First-principles data

## orthorhombic NbLaPb2O6 (space group Pmm2, #25)
rev-vdW-DF2 results
calculated minimum direct band gap: 2.014 eV

## Ti3SiSe8 (space group C2/m), -2.4% biaxial strain in the (100) plane
DFT (PBEsol) results
density of electronic states g(E) within roughly 0.4 eV on either side of the Fermi level: 0.343 states/eV per atom
strain energy: 9.573 meV/atom
mean biaxial stress (tension positive): -3.159 GPa

## In4AlSb5 (space group Imm2)
PBEsol+D3(BJ) results
atomic volume: 32.8 A^3/atom

## Li3La (space group Pm-3m)
DFT (PBE) results
calculated band gap: 0.00 eV

## rocksalt RbCl (space group Fm-3m, #225)
DFT (PBE) results
calculated band gap: 4.96 eV
measured: band gap 8.5 eV (NaCl structure)

## MnCl2 (space group R-3m), on the lattice of CoCl2
DFT-LDA results
elastic stiffness c44: 16.12 GPa
largest atomic spin magnetic moment: 4.466 μB
ν_H: 0.336

## cubic CoSe (space group Fm-3m, #225), at 3 GPa
r2SCAN+rVV10 results
remark: doubtful: it includes the strain energy of another functional's geometry
relative enthalpy ΔH vs. the P63/mmc polymorph: 212.9 meV/atom

## monoclinic SnGe5 (space group C2/m, #12)
r2SCAN meta-GGA results
atomic volume: 24.7 A^3/atom

## Mg2GeSiN4 (space group Pc)
DFT (PBEsol) results
hole eff. mass (directional harmonic avg.): 1.656 m₀
polycrystalline shear modulus in the Voigt-Reuss-Hill approximation: 93.05 GPa
VRH Young's modulus: 235.2 GPa
ν_H: 0.264
aggregate compressional wave velocity V_P: 8.737 km s⁻¹

## HfTiO4 (space group I-4m2), +1.2% biaxial strain in the (001) plane
DFT (PBEsol) results
lowest zone-centre optic mode frequency (negative when imaginary): -154.9 1/cm
mean high-frequency relative permittivity: 5.447
n_∞ (orientational average): 2.334
extraordinary minus ordinary refractive index: -0.141
measured: HfTiO4 (orthorhombic, Pbcn): refractive index 2.08 (film, at 550 nm, as deposited, XPS Hf:Ti 0.48:0.52)

## cubic Mg3CTe (space group Pm-3m, #221), biaxially strained by +2.4% in the (001) plane
DFT-LDA results
atomic volume: 17.8 A^3/atom

## orthorhombic AlSc3N4 (space group Cmmm, #65), uniaxial strain ε = +1% along [001]
GW (G0W0@PBE) results
calculated minimum direct band gap: 0.999 eV

## rhombohedral Al10CoTa (space group R-3, #148), -2.4% biaxial strain in (0001), no Poisson relaxation
PET-MAD-S 1.6 (machine-learned potential) results
strain energy: 13.42 meV/atom
mean biaxial stress (tension positive): -6.455 GPa

## monoclinic Co3CaGe4O12 (space group C2, #5)
PBE+U results
formation enthalpy: -2.03 eV atom⁻¹

## B2 PdHf
DFT (PBE) results
remark: doubtful: the cell isn't fully relaxed
atomic volume: 18.5 A^3/atom

## rhombohedral CuSiO3 (space group R32, #155)
DFT (PBEsol) results
atomic volume: 8.7 A^3/atom
measured: CuSiO3 (R-3): volume 15.50 Å³/atom (diffraction)

## trigonal Sn2CuAu (space group P-31m, #162), uniaxial strain ε = +1.2% along [1-100]
PBE+D3(BJ) results
calculated band gap: 0.00 eV

## Zn2GeO3 (space group P3m1)
rev-vdW-DF2 results
formation enthalpy: -1.29 eV atom⁻¹

## trigonal Ga2CO (space group P3m1, #156), uniaxial strain ε = -1% along [11-20]
DFT (PBEsol) results
average transverse strain: 0.329 %

## B1 LiCl, biaxially strained by +4.5% in the (110) plane
DFT (PBEsol) results
remark: without LO-TO splitting
top zone-centre optical mode: 188 1/cm
measured: LiCl (Fm-3m): highest zone-centre phonon 201 cm⁻¹ (film, far-infrared transmission)

## rhombohedral GeCrTe3 (space group R-3, #148), biaxially strained by +2% in the (0001) plane
SevenNet-l3i5+D3(BJ) (machine-learned potential) results
atomic volume: 27.2 A^3/atom
measured: unstrained GeCrTe3 (R-3): volume 27.36 Å³/atom (270 K, diffraction)

## La3Si2N3O4 (space group Immm), +0.75% biaxial strain in the (001) plane
vdW-DF-cx results
calculated minimum direct band gap: 1.615 eV

## Sr3HfTiO7 (space group I4mm), +2% biaxial strain in the (110) plane
HSE06 hybrid DFT results
calculated band gap: 3.28 eV

## Ru2IrNiSi8 (space group P2/m)
r2SCAN meta-GGA results
a: 6.822 Å
lattice parameter b: 3.912 Å
lattice parameter c: 6.911 Å
theoretical density: 6.471 g/cm^3
mean NN distance: 2.374 Å
conventional unit cell angle β: 109.4 deg

## rhombohedral RuBiO3 (space group R3c, #161), uniaxial strain ε = -4.5% along [0001]
DFT (PBEsol) results
average transverse strain: 1.181 %

## monoclinic AlGa3PSb3 (space group Cm, #8)
DFT (PBE) results
a: 14.14 Å
lattice parameter b: 4.275 Å
lattice parameter c: 7.396 Å
theoretical density: 4.769 g/cm^3
mean NN distance: 2.539 Å
conventional unit cell angle β: 100.0 deg

## hexagonal LiBr (space group P63/mmc, #194), biaxially strained by -3% in the (10-10) plane
GW (G0W0@PBE) results
calculated minimum direct band gap: 7.149 eV
measured: unstrained LiBr (Fm-3m): band gap 7.9 eV

## NiCoO2 (space group R-3m), +2.25% biaxial strain in the (0001) plane
rigid-ion Morse (force field) results
atomic volume: 13.8 A^3/atom

## cubic PbZrO3 (space group Pm-3m)
MACE-MPA-0 (machine-learned potential) results
formation enthalpy: -2.54 eV atom⁻¹

## tetragonal ZrHf2SiO8 (space group P-4m2, #115)
DFT (PBE) results
calculated band gap: 1.71 eV

## cubic TlZr3 (space group Pm-3n, #223)
LDA (VWN) results
density of electronic states g(E) within roughly 0.2 eV on either side of the Fermi level: 0.965 states/eV per atom

## orthorhombic PtFeB2 (space group Pmc21, #26), in the FeNiB2 lattice
WC results
calculated band gap: 0.00 eV